DFT results

KLiMnO2 (space group #12), Fe_{Mn} center, sublattice concentration 1/6 by LAK (remark: doubtful: it includes the strain energy of another functional's geometry) → substitution energy 1.33 eV
corundum-type indium oxide by HSE06 hybrid DFT → computed energy gap 2.77 eV [lab value: optical gap = 3.7 eV (corundum (α))]
β-gallium nitride by GGA-PBE → computed minimum direct band gap 1.576 eV [lab value: band gap = 3.23 eV (zincblende, 298 K)]
Au3Cu, (111) film, ca. 9 Å thick, outermost gold exchanged for nickel by GGA-PBEsol → E_vac − E_F 4.96 eV
rutile MoO2 (space group P42/mnm) by GGA-PBE (remark: doubtful) → D(E) averaged from about 0.2 eV below to about 0.2 eV above E_F 0.304 states/eV per atom, DOS spin polarization near E_F 67.96 %, maximum site-projected spin moment 1.146 Bohr magnetons
sodium lanthanum titanate (space group #38) by GGA-PBE → length of lattice vector a 7.857 angstrom, b-axis length 5.512 angstrom, unit-cell edge length c 5.526 angstrom, ρ_calc 4.907 g/cm³, average nearest-neighbor distance ⟨d_NN⟩ 2.055 angstrom, average distance between Na and its 12 nearest neighbours 2.833 angstrom
tetragonal Bi2Pd(100) surface, film 5.0 angstroms in thickness by RPBE → D(E) averaged from about 0.2 eV below to about 0.2 eV above E_F 0.563 states/eV per atom
TaWN2 (space group #44) by GGA-PBE → length of lattice vector a 2.924 angstrom, b-axis length 5.777 angstrom, unit-cell edge length c 5.041 angstrom
tantalum trialuminide (space group #65), Hf_{Ta} center, sublattice concentration 1/9 by GGA-PBEsol → substitution energy -0.41 eV
NaH2AlCO5 (space group Imma), N substituting for O (site 2 of 3), 1 in 20 by GGA-PBEsol → length of lattice vector a 5.616 angstrom, b-axis length 6.801 angstrom, unit-cell edge length c 10.25 angstrom, mean distance between the dopant and the closest atom 1.302 angstrom, lattice volume change on a per-atom basis 0.696 %
Hf2CuAl3(010) surface (space group #8), film 8.6 angstroms in thickness by GGA-PBE (remark: doubtful: it includes the strain energy of another functional's geometry) → surface energy γ 1.67 J m⁻²
SrAg4PbO4 (space group #5), Cl_{O} center (3-fold site), sublattice concentration 1/12 by GGA-PBE → ⟨d⟩ from the doped site to its 2 NNs 2.593 angstrom, lattice volume change on a per-atom basis 5.762 %
MoSeTe (space group P-3m1) by PET-OMAD-S (machine-learned potential) (remark: doubtful: it includes the strain energy of another functional's geometry) → heat of formation -0.45 eV per atom
Y3Ru (space group Pnma), (010) surface, 4.5 Å film by PW91 → E_vac − E_F 1.79 eV
TaNbAsP (space group Pc) by PET-OMat-S (machine-learned potential) → B_0 181 GPa
MnVO4 (space group #65), Pt_{Mn} center, sublattice concentration 1/4 by DFT-LDA → length of lattice vector a 6.273 angstrom, b-axis length 6.315 angstrom, unit-cell edge length c 2.817 angstrom, ⟨d⟩ from the doped site to its 6 NNs 1.971 angstrom, lattice volume change on a per-atom basis 2.632 %
Li2PtSb (space group #216), V_{Sb}⁰ center, pure-element reservoirs, 32-atom supercell by SevenNet-0 (machine-learned potential) → ΔE_f 0.97 eV
HfO2 (space group P42/nmc) by PBE0@PBE → computed energy gap 7.19 eV [lab value: HfO2 (monoclinic, P21/c): band gap = 5.8 eV]
Cs2LiGaCl6 (space group #166) by PBE+D3(BJ) → hole eff. mass (directional harmonic avg.) 1.647 m_e
LiAsSe2 (space group C2/m), (110) surface, 16.2 Å film by GGA-PBEsol → ionization energy 5.04 eV
germanium carbide (space group #166) by GGA-PBEsol → computed minimum direct band gap 1.508 eV
SrRu2As2(100) surface (space group #139), film 6.2 angstroms in thickness by GGA-PBE → D(E) averaged from about 0.2 eV below to about 0.2 eV above E_F 0.586 states/eV per atom
wurtzite BP (space group P63mc) by DFT-LDA (remark: doubtful: it includes the strain energy of another functional's geometry) → heat of formation -0.44 eV per atom [lab value: BP (cubic, F-43m): formation enthalpy = -29 kcal/mol (295 K, from violet phosphorus)]
AlInGa2As4 (space group #6) by GGA-PBEsol → average volume per atom 24.0 Å³ per atom
hcp technetium by GGA-PBEsol → average volume per atom 14.0 Å³ per atom [lab value: volume = 14.30 Å³/atom (diffraction)]
SiGe (space group #45) by r2SCAN meta-GGA → D(E) averaged from about 0.4 eV below to about 0.4 eV above E_F 0.105 states/eV per atom
Bi2FeAlO6 (space group #146), Ge_{Al} center, sublattice concentration 1/4 by PBE+U → total magnetic moment per cell 19 Bohr magnetons, maximum site-projected spin moment 4.122 Bohr magnetons
Ni2AsBi (space group P-6m2), (11-20) surface, 7.6 Å film by DFT-LDA → E_vac − E_F 4.79 eV
face-centered cubic palladium by DFT-LDA → ν_VRH 0.392, longitudinal sound velocity v_l (polycrystalline) 4.943 km s⁻¹, aggregate shear-wave velocity V_S 2.084 km s⁻¹, θ_D^el 290.5 K [lab value: Poisson's ratio = 0.375, longitudinal speed of sound = 4540 m/s (fcc, 293 K), transverse speed of sound = 1900 m/s (fcc), Debye temperature = 275 K (fcc, calorimetric, approximate)]
InGa2P3(110) surface (space group #36), film 7.8 angstroms in thickness by HSE06@PBE → ionization energy 5.86 eV
HfNbC2(11-20) surface (space group #187), film 4.8 angstroms in thickness by r2SCAN meta-GGA → average nearest-neighbor distance ⟨d_NN⟩ 2.113 angstrom, film thickness (nucleus to nucleus) 3.141 angstrom, shortest nearest-neighbor distance 2.046 angstrom
Ta6SnPb (space group #200), Ge_{Pb} center, sublattice concentration 1/4 by GGA-PBEsol (remark: doubtful) → D(E) averaged from about 0.4 eV below to about 0.4 eV above E_F 0.876 states/eV per atom